First-principles data

orthorhombic ordered CdS₀.₂₅Se₀.₇₅ (Pmn2₁), at 4.5 GPa | PET-OMAD-S (machine-learned potential) (remark: without LO-TO splitting) | highest optical phonon frequency at Γ 302 cm⁻¹
tetragonal SrLa₂ (I4/mmm) | PET-OMat-S (machine-learned potential) (remark: without LO-TO splitting) | highest optical phonon frequency at Γ 99 cm⁻¹
4H-silicon carbide | non-SCC DFTB (tight binding) (remark: without LO-TO splitting) | highest optical phonon frequency at Γ 800 cm⁻¹; vs lab value: SiC (3C (zinc blende), F-43m): highest zone-centre phonon 797.5 cm⁻¹ (292 K, FTIR reflectance)
L12 Pt₃In, uniaxial ε_[111] = +2.25%, ε⊥ = 0 | DFT-PBEsol (remark: without LO-TO splitting) | highest optical phonon frequency at Γ 178 cm⁻¹
monoclinic ZnPt₂Si₂ (C2/m) | hybrid DFT (HSE06) (remark: without LO-TO splitting) | highest optical phonon frequency at Γ 451 cm⁻¹
tetragonal Lu₂RuAgC (P4/mmm) | vdW-DF2 (remark: without LO-TO splitting) | highest optical phonon frequency at Γ 656 cm⁻¹
monoclinic In₂GaAlSe₄ (C2), (001) plane strained biaxially by +4.5% | DFT (r2SCAN) (remark: without LO-TO splitting) | highest optical phonon frequency at Γ 363 cm⁻¹
AgAuN4Te2 (P-1), -0.75% uniaxial strain along [010] | HSE06+D3 (remark: without LO-TO splitting) | highest optical phonon frequency at Γ 2549 cm⁻¹
orthorhombic Hf₂VTiN₄ (Pmm2) | DFT-PBEsol (remark: without LO-TO splitting) | highest optical phonon frequency at Γ 595 cm⁻¹
trigonal CdZn₂S₃ (P3m1), (112̄0) plane strained biaxially by +2.4% | DFT-PBEsol (remark: without LO-TO splitting) | highest optical phonon frequency at Γ 323 cm⁻¹
trigonal BaH₂CdO₂Cl₂ (P3m1) | MACE-MPA-0 (machine-learned potential) (remark: without LO-TO splitting) | highest optical phonon frequency at Γ 3661 cm⁻¹
monoclinic ordered Si₀.₅Ge₀.₅ (P2₁), [100] axis strained uniaxially by -1% | DFT (r2SCAN) (remark: without LO-TO splitting) | highest optical phonon frequency at Γ 476 cm⁻¹; vs lab value: Si0.5Ge0.5 (diamond-type random alloy, Fd-3m): highest zone-centre phonon 490 cm⁻¹ (film, 300 K, Raman scattering)
orthorhombic TaWSi₂ (Amm2) | DFT-PBEsol (remark: without LO-TO splitting) | highest optical phonon frequency at Γ 469 cm⁻¹
trigonal RbLiSnCl₆ (P312) | PET-OMat-S (machine-learned potential) (remark: without LO-TO splitting) | highest optical phonon frequency at Γ 300 cm⁻¹
zinc silicate-III, strained +4.5% in shear between [001] and [010] | DFT (r2SCAN) (remark: without LO-TO splitting) | highest optical phonon frequency at Γ 1026 cm⁻¹
triclinic MgCdGe₂P₃As (P1), [010] axis strained uniaxially by +4.5% | DFT-PBEsol (remark: without LO-TO splitting) | highest optical phonon frequency at Γ 366 cm⁻¹
Mg2Zn3S3Te2 (R3m), +2% uniaxial strain along [1-100] | hybrid DFT (HSE06) (remark: without LO-TO splitting) | highest optical phonon frequency at Γ 364 cm⁻¹
hexagonal YCu (P6₃/mmc) | DFT (r2SCAN) (remark: without LO-TO splitting) | highest optical phonon frequency at Γ 288 cm⁻¹
Al2B3N4As (Imm2) | PET-OMAD-S (machine-learned potential) (remark: without LO-TO splitting) | highest optical phonon frequency at Γ 972 cm⁻¹
rhombohedral CaLaAsTe (R3m) | DFT (r2SCAN) (remark: without LO-TO splitting) | highest optical phonon frequency at Γ 202 cm⁻¹
orthorhombic VWRhPt (Pmmm), strained +3% in shear between [100] and [001] | DFT-PBEsol (remark: without LO-TO splitting) | highest optical phonon frequency at Γ 252 cm⁻¹
rhombohedral CdZn₄S₃Te₂ (R3m), (112̄0) plane strained biaxially by -0.75% | hybrid DFT (HSE06) (remark: without LO-TO splitting) | highest optical phonon frequency at Γ 335 cm⁻¹
orthorhombic Si₇C (Amm2), strained +2.25% in shear between [100] and [001] | MACE-MPA-0 (machine-learned potential) (remark: without LO-TO splitting) | highest optical phonon frequency at Γ 508 cm⁻¹
rhombohedral InGeTe₂ (R3̄m), (0001) plane strained biaxially by +3% | hybrid DFT (HSE06) (remark: without LO-TO splitting) | highest optical phonon frequency at Γ 141 cm⁻¹
tetragonal HfRu₂Si₂ (I4/mmm) | MACE-MPA-0 (machine-learned potential) (remark: without LO-TO splitting) | highest optical phonon frequency at Γ 477 cm⁻¹
monoclinic indium(III) oxide (C2/m) | DFT-PBEsol (remark: without LO-TO splitting) | highest optical phonon frequency at Γ 624 cm⁻¹; vs lab value: In2O3 (cubic bixbyite, Ia-3): highest zone-centre phonon 636.2 cm⁻¹ (single crystal, 10 K, Raman spectroscopy)
monoclinic Cd₆Te₅Se (Cm), (010) plane strained biaxially by +1.5% | hybrid DFT (HSE06) (remark: without LO-TO splitting) | highest optical phonon frequency at Γ 165 cm⁻¹
CsNa2Bi (Pmmn), -1.5% uniaxial strain along [010] | hybrid DFT (HSE06) (remark: without LO-TO splitting) | highest optical phonon frequency at Γ 182 cm⁻¹
trigonal Co₂CdGe₂ (P3̄m1) | hybrid DFT (HSE06) (remark: without LO-TO splitting) | highest optical phonon frequency at Γ 315 cm⁻¹
rhombohedral Ta₂PtAl₃ (R3̄m) | DFT-PBEsol (remark: without LO-TO splitting) | highest optical phonon frequency at Γ 550 cm⁻¹
tetragonal Pt₂Pd₃ (I4/mmm) | SevenNet-l3i5 (machine-learned potential) (remark: without LO-TO splitting) | highest optical phonon frequency at Γ 171 cm⁻¹
3R-gallium selenide, [11̄00] axis strained uniaxially by -1% | r2SCAN+D3(BJ) (remark: without LO-TO splitting) | highest optical phonon frequency at Γ 312 cm⁻¹; vs lab value: unstrained GaSe (γ, R3m): highest zone-centre phonon 307.4 cm⁻¹ (single crystal, 298 K, A1 mode, Raman scattering)